With DFT-r2SCAN, we obtain for RuCs2F8 (C2/m, monoclinic) a c-axis electron effective mass of 48 m_e.
With DFT-HSE06, we obtain for C12H8FeMoN2O4 (P21/m, monoclinic) a computed VBM–CBM gap of 1.60 eV.
With r2SCAN+U, we obtain for TiW3P6O24 (P1, triclinic) a largest sphere-integrated spin magnetisation of 0.93 μB.
With DFT-r2SCAN, we obtain for Cu2HfSi2 (I4/mmm, tetragonal) a ΔEf of -0.40 eV/atom.
Calculations on Pt2RuSc3 (P4/mmm, tetragonal) with DFT-r2SCAN yield a V/N of 17.1 A^3/atom.
With DFT-r2SCAN, we obtain for In5MgSc2 (Pbam, orthorhombic) a nearest-neighbour Mg–In distance of 3.07 Å and a nearest-neighbour Sc–In distance of 3.10 Å.
With DFT-r2SCAN, we obtain for ZrO5Se (C2/c, monoclinic) a ΔEf of -1.89 eV/atom.
With DFT-r2SCAN, we obtain for Cu20Cs3Te13 (Fm-3, cubic) a V/N of 22.6 A^3/atom. In experiments on Cu20Cs3Te13 (Fm-3), the volume is 22.31 Å³/atom (293 K, diffraction).
With r2SCAN+rVV10, we obtain for SnHg2Br8 (C2/m, monoclinic) a Bader partial charge averaged over Hg sites of 0.71 e, a Bader partial charge averaged over Sn sites of 1.76 e and a Bader partial charge averaged over Br sites of -0.40 e.
Calculations on ZnMg30CuO32 (P4/mmm, tetragonal) with r2SCAN+U yield an E_VBM − E_VBM(opposite spin) of 0.33 eV and an energy of the other spin channel's band edge above the conduction band minimum of 2.71 eV.
Calculations on Ga2NiY3 (Pnma, orthorhombic) with DFT-r2SCAN yield a μ0M of 0.029 T and a spin polarisation at the Fermi level of -10 %.
With DFT-r2SCAN, we obtain for Zn2CuBa2 (C2/m, monoclinic) a 46 component of the elastic stiffness tensor in Voigt notation of 0.1 GPa.
Calculations on Ca2Ir2In3Ge (Cm) with DFT-r2SCAN yield a density of states at the Fermi level of 0.46 per eV per atom.
With DFT-r2SCAN, we obtain for Zr5TaRu6 (Immm) a shear modulus of elasticity of 86.5 GPa, a Young's modulus E of 227 GPa, a Poisson's ratio ν of 0.31, a D_calc of 10.1 g/cm3, a bulk modulus of 203 GPa and a universal elastic anisotropy (AU) of 0.26.
With DFT-r2SCAN, we obtain for Pd4AgSn (C2/m) an unscreened intraband plasma energy of 6.01 eV, a minimum Drude plasma frequency over polarization directions of 5.40 eV, a −ε′/ε″ (633 nm) of 0.57, a solar absorptance αs (opaque) of 34 %, a luminous transmittance of a 10 nm thick film of 32 % and a spectral extent of optical hyperbolicity of 0.00 eV.
With DFT-r2SCAN, we obtain for CaAuIn4 (Cmcm) a resistivity–mean free path product along the worst axis of 25.2 ×10⁻¹⁶ Ω m².